Compound  Space group  Case  Functional  Remark  Result  observed
Au3InGaSb  P21/m, monoclinic  -  HSEsol  -  density of states within about 0.4 eV of the Fermi energy 0.313 states/eV per atom  -
Pt3Ga  -  (101)-oriented slab, ~9 Å thick, outermost Pt replaced by Ni  GGA-PBEsol  -  work function 5.0 eV  -
Sr5Ge2Sb  Fmmm, orthorhombic  -  HSE  -  density of states within about 0.4 eV of the Fermi energy 0.252 states/eV per atom  -
Ba2CaFeO6  Fm-3m  (110) surface, 5.8 Å film  HSE12s  doubtful: this k-mesh is coarse for a metal  ionisation energy 5.3 eV  -
In2GaPAs2  P1, triclinic  neutral Ga on the In site (site 2 of 3), supercell of 36 atoms  GGA-PBEsol  -  theoretical energy gap between occupied and unoccupied states 0.068 eV  -
MoMn2Ga  Fm-3m  -  BEEF-vdW  doubtful  theoretical electronic band gap 0.0 eV  -
K4BeP2  R-3m, rhombohedral  -  r²SCAN+D3(BJ)-ATM  -  mean atomic volume 31 Å^3/atom  volume = 32.36 Å³/atom (diffraction)
Pb4SSe3  P21/m, monoclinic  (001) face, 12.1 Å thick  WC  -  CBM depth below vacuum 3.4 eV  -